{"compound": "MoTiN₂", "space_group": "P4/mmm, No. 123", "method": "LAK", "remark": "doubtful: it includes the strain energy of another functional's geometry", "energy of formation [eV/atom]": -0.91}
{"compound": "LuIn₂Ga", "space_group": "P4/mmm, No. 123", "method": "PBE+D3(BJ)", "density of states within about 0.2 eV of the Fermi level [states/eV per atom]": 0.406, "mean Fermi velocity [10⁵ m/s]": 7.280}
{"compound": "4H-SiC", "system": "pressure: 3 GPa", "method": "PBE", "calculated smallest direct gap [eV]": 3.346, "measured": "SiC (3C, F-43m) at ambient pressure: smallest direct gap 6.0 eV (298 K)"}
{"compound": "ice VIII (H2O)", "space_group": "I41/amd", "system": "+1% biaxial strain in the (001) plane, other dimensions held", "method": "revPBE+D3", "calculated band gap [eV]": 5.72, "measured": "unstrained H2O (ice, P63/mmc): optical gap 7.4 eV (ultraviolet absorption edge)"}
{"compound": "B₃Sb₂As", "space_group": "Imm2, No. 44", "system": "-0.75% isotropic strain within the (001) plane", "method": "PBEsol", "lattice constant a [Å]": 3.565, "lattice constant b [Å]": 10.70, "lattice constant c [Å]": 5.111, "density [g/cm³]": 5.978, "mean distance to the nearest neighbour [Å]": 2.129, "shortest distance from B to its first shell of neighbours [Å]": 2.059}
{"compound": "Li₂SiO₃", "space_group": "Cmc2₁, No. 36", "system": "biaxially strained by -2.4% in the (100) plane, cell otherwise fixed", "method": "LDA", "mean distance to the nearest neighbour [Å]": 1.692, "shortest distance from Li to its first shell of neighbours [Å]": 1.855, "longest distance from Li to its first shell of neighbours [Å]": 2.030}
{"compound": "Co₈Ni₅B₄", "space_group": "Cmmm, No. 65", "method": "PBE", "energy of formation [eV/atom]": -0.07}
{"compound": "PbSnS₃", "space_group": "R3m, No. 160", "method": "LDA", "remark": "doubtful: it includes the strain energy of another functional's geometry", "energy of formation [eV/atom]": -0.44}
{"compound": "ordered NiS₀.₅Se₀.₅", "space_group": "R3̄m, No. 166", "method": "vdW-DF", "volume [Å³/atom]": 15.2}
{"compound": "NiAgCu₂", "space_group": "R3m, No. 160", "method": "MACE-MPA-0 (machine-learned potential)", "remark": "without LO-TO splitting", "top optical phonon [cm-1]": 240}
{"compound": "Sn2ZnO3", "system": "sheet, +4% biaxial strain in its plane", "method": "vdW-DF-C09", "remark": "doubtful: it relaxed to a cell whose proportions differ from the given one's by over 8%", "calculated smallest direct gap [eV]": 2.373}
{"compound": "RbLaAu4O8", "space_group": "I-4", "system": "-2.4% biaxial strain in the (001) plane", "method": "PBEsol", "remark": "doubtful", "hole mass (harmonic mean over directions) [m_e]": 3.168}
{"compound": "B3 LiCl", "method": "r2SCAN+D4", "energy relative to the I4/mmm structure [meV/atom]": -57.26}
{"compound": "HfO₂", "space_group": "P4₂/nmc, No. 137", "system": "-3% isotropic strain within the (001) plane", "method": "PW91", "volume [Å³/atom]": 10.8, "measured": "unstrained HfO2 (P21/c): volume 11.53 Å³/atom (diffraction)"}
{"compound": "HfPbSi2N4O2", "space_group": "P1", "method": "SevenNet-l3i5+D3(BJ) (machine-learned potential)", "energy of formation [eV/atom]": -1.16}
{"compound": "CoNi₂Al₃", "space_group": "P4/mmm, No. 123", "system": "+1% isotropic strain within the (001) plane", "method": "LDA", "net moment [μB/atom]": 0.03}